compound; space group; system; theory; remark; result; experiment
Ni2Cu; I4/mmm; +2% biaxial strain in the (001) plane; MACE-MPA-0 (machine-learned potential); -; V/N 11.5 Å^3/atom; -
CdZnTe2; Pmc21; -; DFT-PBE; -; lowest zone-centre optic mode frequency (negative when imaginary) 32.01 cm⁻¹; -
AlTaO4; Cmc21; -; DFT-PBE; -; "crystallographic density D_x 6.142 g/cm^3; average nearest-neighbour interatomic distance 1.851 Å; lattice parameter a 3.635 Å; lattice parameter b 16.12 Å; lattice parameter c 5.018 Å; mean distance d_avg of the 7 nearest atoms from the Al site 2.237 Å"; AlTaO4 (alumotantite, Pbcn): density 7.47 g/cm³
MgPbBi2; P4/mmm; +1.2% biaxial strain in the (001) plane; DFT (LDA); doubtful; total energy per atom referenced to zero strain 1.821 meV atom⁻¹; -
MnZnTiO4; Imma; +1.5% uniaxial strain along [001]; DFT (LDA); -; "DOS within ~0.4 eV of E_F 0.308 states/eV per atom; spin polarisation near the Fermi level 42.93 %; maximum site-projected spin moment 4.460 μB"; -
W2Mo2SSe7; Pm; +3% biaxial strain in the (001) plane; r2SCAN+D3(BJ); -; V/N 21.2 Å^3/atom; -
zinc(II) oxide; -; -1.6% biaxial strain in the (0001) plane; DFT-PBEsol; -; V/N 11.6 Å^3/atom; unstrained ZnO (P63mc): volume 11.90 Å³/atom (298 K, diffraction)
MgPdTe4; P21/c; -; rSCAN; -; DOS within ~0.4 eV of E_F 0.430 states/eV per atom; -
Hg2AsI; R-3m; -; DFT-PBEsol; -; "DOS within ~0.2 eV of E_F 0.456 states/eV per atom; average band velocity magnitude at E_F 5.928 10⁵ m/s"; -
GeSi7; Pm; -; PET-MAD-S 1.6 (machine-learned potential); -; lowest zone-centre optic mode frequency (negative when imaginary) 95.76 cm⁻¹; -
GeBiInTe4; -; two-dimensional (2D) nanosheet; DFT-PBE; -; "lattice parameter a 4.334 Å; average nearest-neighbour interatomic distance 2.995 Å; distance between the outermost atomic planes 10.74 Å; shortest center-to-vertex distance in the Ge coordination polyhedron 3.010 Å; first-shell Ge bond distance (max.) 3.011 Å"; -
D022 vanadium trialuminide; -; -; WC; -; "DOS within ~0.2 eV of E_F 0.249 states/eV per atom; average band velocity magnitude at E_F 2.002 10⁵ m/s"; -
W3Mo2; Fmmm; -1.2% biaxial strain in the (100) plane; DFT-PBEsol; -; "first-shell Mo bond distance (max.) 2.712 Å; strain along the (100) plane normal 0.892 %"; -
HfSe2; P21/c; +2% biaxial strain in the (100) plane; DFT-r2SCAN; -; "total energy per atom referenced to zero strain 9.108 meV atom⁻¹; mean in-plane normal stress in the tension-positive convention 3.077 GPa"; -
Fe2Ni3; R-3m; +1.5% biaxial strain in the (0001) plane; DFT-PBEsol; -; mean in-plane normal stress in the tension-positive convention 6.009 GPa; -
Ta2NbN3; Imm2; -0.75% uniaxial strain along [010]; PET-MAD-S 1.6 (machine-learned potential); -; "total energy per atom referenced to zero strain 1.207 meV atom⁻¹; σ_uniaxial (tensile > 0) -4.924 GPa"; -